Computed values

[the study of a defect (r2SCAN+rVV10, against HSE06's band edges)] Sn2TeI2 [P21/m], interstitial hydrogen atom: defect's formation energy in mid-gap, under the growth that favours it = 1.49 eV
[r2SCAN] BiAlWO6 [P3]: electronic permittivity by r2SCAN = 4.99
[PBEsol] Cu24Ge7Se [Imm2]: net magnetic moment = 0.0 μB/atom
[r2SCAN] Sc15HfO24 [R-3]: density = 4.29 g/cm³, energy above competing phases = 22 meV/atom, cohesive energy = 7.18 eV/atom, states at Fermi level = 0.21 per eV per atom
[r2SCAN] Nb2S3 [P6322]: shear modulus = 73 GPa, Young's modulus = 177 GPa
[r2SCAN] Ag2BiCuAl4O12 [P-1]: volume = 10 Å³/atom
[HSE06] LiLa2TaO6 [P21/c]: calculated least direct gap = 5.68 eV, calculated band gap with spin-orbit coupling = 5.63 eV, density = 7.20 g/cm³, energy above competing phases = 9 meV/atom
[r2SCAN] Lu2MgPd2 [P4/mbm]: formation energy = -0.8 eV/atom
[r2SCAN] HfTaOsSn [P4/nmm], (001) surface: work function = 5.1 eV
[r2SCAN] Ti3Au2C2 [R-3m]: density = 9.92 g/cm³, energy above competing phases = 16 meV/atom, cohesive energy = 5.92 eV/atom, states at Fermi level = 0.48 per eV per atom
[r2SCAN] Co3Ni2Pt [P-1]: shear modulus = 80 GPa, Young's modulus = 215 GPa
[r2SCAN] Sm3Re2O9 [P-1]: volume = 13 Å³/atom; vs experimental value: volume = 12.95 Å³/atom (diffraction)
[r2SCAN+U] La2CoGaO6 [R-3]: volume = 11 Å³/atom
[r2SCAN] Cu2CdSiS4 [Pc], (010) surface: ionization energy = 5.1 eV
[r2SCAN] Ni3Cr2Te4 [P42/m]: density = 7.30 g/cm³, energy above competing phases = 127 meV/atom, cohesive energy = 3.51 eV/atom, states at Fermi level = 0.49 per eV per atom
[r2SCAN+rVV10] AgBe6Au11O24 [Cm]: shear modulus = 47 GPa, Young's modulus = 125 GPa
[r2SCAN] Zr5Pb2B8 [P-6m2]: highest vibration at Γ, without the longitudinal shift = 738 cm⁻¹
[r2SCAN+rVV10] Cs2In2Al [Immm]: bulk modulus = 21 GPa
[r2SCAN] NaY11Zr3TcO24 [P1]: shear modulus = 56 GPa, Young's modulus = 148 GPa
[r2SCAN] Li2Ni6O7 [Fm-3m]: density = 6.11 g/cm³, energy above competing phases = 112 meV/atom, cohesive energy = 4.61 eV/atom, states at Fermi level = 0.29 per eV per atom
[r2SCAN+rVV10] NH4CsAg2Cd2I8 [P222]: net magnetic moment = 0.0 μB/atom
[r2SCAN] Sm3Sc2Pt3 [P63/mcm]: density = 10.25 g/cm³, energy above competing phases = 42 meV/atom, states at Fermi level = 1.01 per eV per atom
[r2SCAN] K2Au3Te3 [P-62m]: shear modulus = 10 GPa, Young's modulus = 27 GPa
[r2SCAN] CoSbS [P213]: formation energy = -0.3 eV/atom